When an atomically thin sheet of GeSc2Te4 (uniaxially strained by +0.8% along a shortest lattice vector) is calculated with DFT (PBEsol), the electron affinity is 4.56 eV. When 3C-SiC [F-43m] is calculated with DFT (PBE) (remark: doubtful: it includes the strain energy of another functional's geometry), the energy of formation is -0.27 eV/atom. When it is measured, the formation enthalpy is -65.3 kJ/mol (cubic, beta, 298.15 K). When CuAlTi2O6 [R3] (-2.25% biaxial strain in the (0001) plane, other dimensions held) is calculated with r2SCAN meta-GGA, the mean distance to the nearest neighbour is 1.875 Å, the shortest distance from Al to its first shell of neighbours is 1.863 Å and the longest distance from Al to its first shell of neighbours is 1.935 Å. We ran DFT-LDA on CsCl-type NiAl (remark: without LO-TO splitting) and found that its top optical phonon is 310 cm-1. When ThOs2B2 [Fddd] is calculated with DFT (PBEsol), the volume is 14.9 Å³/atom. We ran DFT (PBE) on Li3NO4 [Pnma] and found that its shear modulus (Hill average) is 39.52 GPa, its Young's modulus (Hill average) is 100.8 GPa, its Poisson's ratio (Hill average) is 0.276, its longitudinal speed of sound in a polycrystal is 7.518 km/s and its transverse speed of sound in a polycrystal is 4.185 km/s. When CdSc2O4 [Fd-3m] is calculated with TPSS (remark: doubtful), the hole mass (harmonic mean over directions) is 0.881 m_e. When MgCd2ZnS4 [P3m1] (+1% biaxial strain in the (0001) plane) is calculated with DFT (PBEsol), the lowest optical phonon at the zone centre (negative if imaginary) is 34.60 cm⁻¹, the mean electronic relative permittivity is 5.601 and the long-wavelength refractive index (mean over directions) is 2.367. We ran MACE-MPA-0 (machine-learned potential) on ordered InP0.75As0.25 [R-3m] (biaxially strained by -2.4% in the (10-10) plane, cell otherwise fixed) and found that its energy relative to the unstrained cell is 14.58 meV/atom and its mean in-plane stress, positive in tension is -4.829 GPa. We ran r2SCAN+rVV10 on tantalum molybdenum sulfide (TaMo3S8) [Imm2] (under biaxial strain of -2.25% in the (010) plane) and found that its density of states within about 0.4 eV of the Fermi level is 0.261 states/eV per atom. We ran DFT (PBE) on barium titanium vanadium oxide (Ba2TiVO6) [P4/mmm] and found that its lattice constant a is 5.649 Å, its lattice constant c is 3.982 Å, its density is 6.135 g/cm³ and its mean distance to the nearest neighbour is 2.148 Å. We ran DFT-LDA on lithium tin oxide (Li8SnO6) [P63cm] and found that its elastic Debye temperature is 596.4 K. When SnSi2O6 [C2] is calculated with rev-vdW-DF2, the volume is 13.8 Å³/atom. We ran HSE06 hybrid DFT on indium chromium bromide (InCrBr3) [P21/c] and found that its net moment is 0.80 μB/atom. We ran DFT (PBE) on InScNP [P3m1] (remark: without LO-TO splitting) and found that its top optical phonon is 457 cm-1. We ran HSE06 hybrid DFT on Ni3SO6 [R3] (biaxially strained by +1.5% in the (0001) plane, cell otherwise fixed) (remark: not the ground state) and found that its net moment is 0.60 μB/atom. We ran DFT-LDA on NaAsF6 [Fm-3m] and found that its mean electron mass is 0.84 m_e. We ran DFT-LDA on MnCoAgSn intermetallic [F-43m] (+1.6% uniaxial deformation along [111]) and found that its lattice constant a is 6.152 Å, its density is 9.714 g/cm³, its mean distance to the nearest neighbour is 2.642 Å, its shortest distance from Mn to its first shell of neighbours is 2.624 Å, its longest distance from Mn to its first shell of neighbours is 2.786 Å and its mean transverse strain is -0.611 %. We ran PET-MAD-S 1.6 (machine-learned potential) on ordered CdSe0.5Te0.5 [P3m1] (under biaxial strain of +3% in the (0001) plane) (remark: without LO-TO splitting) and found that its top optical phonon is 164 cm-1. When an atomically thin sheet of HfNI is calculated with DFT (PBE), the calculated band gap is 0.99 eV. When wurtzite InAs is calculated with optB88-vdW, the bulk modulus is 48 GPa. In experiments on InAs (zincblende, F-43m), the bulk modulus is 57.9 GPa. When VSiC2 [P63mc] is calculated with DFT (PBEsol), the energy of formation is 0.14 eV/atom. We ran DFT-LDA on Mg4P2Se [P4/mmm] and found that its energy of formation is -0.54 eV/atom. When rocksalt BaO [Fm-3m] is calculated with rSCAN, the shear modulus (Hill average) is 37.55 GPa, the Young's modulus (Hill average) is 96.84 GPa, the elastic constant C11 is 133.3 GPa, the elastic constant C12 is 48.45 GPa and the elastic constant C44 is 34.60 GPa. Measurements on it find a shear modulus of 36 GPa (298 K), a C11 of 125.7 GPa (single crystal, 293 K, ultrasonic), a C12 of 48.1 GPa (single crystal, 293 K, ultrasonic) and a C44 of 35.5 GPa (single crystal, 293 K, ultrasonic). When ytterbium telluride (YbTe) [Fm-3m] is calculated with DFT (PBEsol), the volume is 30.2 Å³/atom. Experiment gives YbTe (Fm-3m) a volume of 32.25 Å³/atom (diffraction). When BiScSe2Te [R3m] is calculated with GLLB-SC, the hole mass (harmonic mean over directions) is 0.716 m_e. We ran r2SCAN meta-GGA on lead tin carbide (PbSn2C3) [P3m1] and found that its volume is 16.9 Å³/atom. When CdZn2SeTe2 [Cm] (under biaxial strain of +1.2% in the (010) plane) is calculated with DFT (PBEsol), the hole mass (harmonic mean over directions) is 0.155 m_e, the energy relative to the unstrained cell is 2.291 meV/atom and the mean in-plane stress, positive in tension is 1.095 GPa. We ran PW91 on an atomically thin sheet of WSSe (remark: doubtful) and found that its electron affinity is 3.45 eV. We ran rVV10 on MoSeTe [P-6m2] (applied [11-20]–[0001] shear of +4.5%) and found that its energy relative to the unstrained cell is 2.144 meV/atom and its shear stress is 0.598 GPa. We ran DFT (PBE) on zirconium titanium carbide (Zr2TiC3) [P-3m1] and found that its energy of formation is -0.86 eV/atom. We ran DFT (PBE) on Ni6MoSi6 [P6/mmm] (+2.4% biaxial strain in the (0001) plane, other dimensions held) and found that its mean distance to the nearest neighbour is 2.394 Å, its shortest distance from Ni to its first shell of neighbours is 2.368 Å and its longest distance from Ni to its first shell of neighbours is 2.581 Å.